Computed values

In experiments on CeO2 (fluorite, Fm-3m), the highest zone-centre phonon is 465 cm⁻¹. tetragonal cerium(IV) oxide [P4$_2$/mnm] was studied in DFT (PBEsol) (remark: without LO-TO splitting), where its top zone-centre optical mode equals 639 cm^-1. Within MACE-MPA-0 (machine-learned potential), trigonal Cd$_4$Zn$_2$S$_3$Se$_3$ [P-3m1] (remark: without LO-TO splitting) is found to have a top zone-centre optical mode of 243 cm^-1. Within PET-MAD-S 1.6 (machine-learned potential), HfZrN2 [P-6m2] (-2.4% biaxial strain in the (0001) plane) (remark: without LO-TO splitting) is found to have a top zone-centre optical mode of 670 cm^-1. WMoGe2Si2 [Cm] was studied in SevenNet-l3i5 (machine-learned potential) (remark: without LO-TO splitting), where its top zone-centre optical mode equals 424 cm^-1.